Simulation summary

- MgHfNbN3 [Imm2, orthorhombic]: DFT (PBEsol) bulk modulus 254 GPa
- CaDy3Ni6P6O2 [Pmma, orthorhombic]: r2SCAN meta-GGA shear modulus of elasticity 44 GPa, Young's modulus 114 GPa
- YAcO3 [Pnma, orthorhombic]: r2SCAN meta-GGA optical permittivity ε_opt 4.13, lowest zone-center optical phonon frequency 67 cm-1, highest Γ-point phonon frequency including LO–TO splitting 611 cm-1, mean polar phonon frequency 113 cm-1
- Ca6Ta7N14 [R-3, rhombohedral]: r2SCAN meta-GGA magnetic moment per atom 0.00 Bohr magnetons per atom
- CaB2O4 [Pbcn, orthorhombic], temperature: 300: Boltzmann equation in PET-MAD, on a structure that the potential relaxed and DFT didn't relative coherence contribution to the lattice thermal conductivity at 300 K (BTE, machine-learned potential) 10.85 %, 4ph share of the total scattering rate of heat-carrying phonons at 300 K (phonon BTE with an ML potential) 16.1 %, phonon MFP at 50% of cumulative κL at 300 K from the Boltzmann transport equation with an MLIP 4.9 nm, a-axis lattice thermal conductivity at 300 K (BTE, machine-learned potential) 2.81 W/m·K, bb component of the lattice thermal conductivity tensor at 300 K (BTE with MLIP force constants) 8.04 W/m·K, lattice thermal conductivity along [001] at 300 K obtained by solving the BTE with MLIP force constants 2.02 W/m·K
- SrC6H [P-6m2, hexagonal]: r2SCAN meta-GGA r2SCAN resistivity of a square wire of width 8 nm at 300 K 14.7 μΩ·cm
- La3Se4 [I-43d], (211) surface: r2SCAN meta-GGA surface energy σ 0.62 J/m²
- K2NiO2 [I4/mmm, tetragonal]: r2SCAN+U bulk modulus 34 GPa
- Li2In4Se4S [P-3m1]: r2SCAN+rVV10 mass density 4.79 g/cc, energy relative to competing phases 24 meV/atom, atomization energy per atom 3.37 eV/atom
- Nd2Sn2O7 [Fd-3m], temperature: 300, grain: 20: r2SCAN meta-GGA lattice thermal conductivity along the most conductive direction at 300 K (BTE, r2SCAN) 5.77 W/m·K, Tr(κL)/3 of the isotopically pure material at 300 K (BTE, r2SCAN functional) 5.81 W/m·K, four-phonon contribution to the total scattering rate of heat-carrying phonons at 300 K (BTE, r2SCAN) 7.1 %, phonon MFP at 50% of cumulative κL at 300 K from the Boltzmann transport equation with r2SCAN 89.1 nm, lattice contribution to the thermal conductivity along a at 300 K (Boltzmann transport, r2SCAN functional) 5.77 W/m·K, κph(300 K) parallel to b from the Peierls–Boltzmann equation at the r²SCAN level 5.77 W/m·K
- MoF4 [I4/mmm, tetragonal]: r2SCAN+U+rVV10 maximum local magnetic moment 1.03 μB, saturation magnetic polarisation Js 0.00 T, magnetic energy difference ΔE = E_other − EFM (lowest-energy other order) -35 meV per magnetic atom
- MgZnO2 [P4/nmm, tetragonal]: G0W0 with spin-orbit coupling calculated energy band gap 4.46 eV; vs measured: MgZnO2 (alloy, P63mc): band gap 4.5 eV (film)
- Mg3HfNi8Ga4 [Pmmm, orthorhombic]: r2SCAN meta-GGA mass density 8.09 g/cc, energy relative to competing phases 52 meV/atom, atomization energy per atom 4.11 eV/atom, N(EF) 0.56 per eV per atom
- AuGe [Cmmm, orthorhombic], no spin: r2SCAN meta-GGA formation enthalpy 0.16 eV/atom
- LiCoB4 [Cmmm]: r2SCAN meta-GGA volume 8.1 Å^3/atom
- TlAgS2 [I-42d, tetragonal], temperature: 300: Boltzmann equation in PET-MAD, on a structure that the potential relaxed and DFT didn't orientationally averaged κph at T = 300 K from the BTE with MLIP force constants 1.35 W/m·K, lattice thermal conductivity (LTC) along the highest-LTC direction, MLFF-based BTE, 300 K 1.43 W/m·K, Boltzmann-transport lattice thermal conductivity κl along the poorest-conducting direction at 300 K from a machine-learned force field 1.31 W/m·K, ratio of maximum to minimum directional lattice thermal conductivity at 300 K from the Boltzmann transport equation with a machine learning interatomic potential 1.09, average isotopically pure lattice thermal conductivity at 300 K (BTE, machine-learning potential) 1.35 W/m·K, average phonon linewidth as a percentage of frequency at 300 K from a BTE calculation with a machine learning potential (MLP) 3.60 %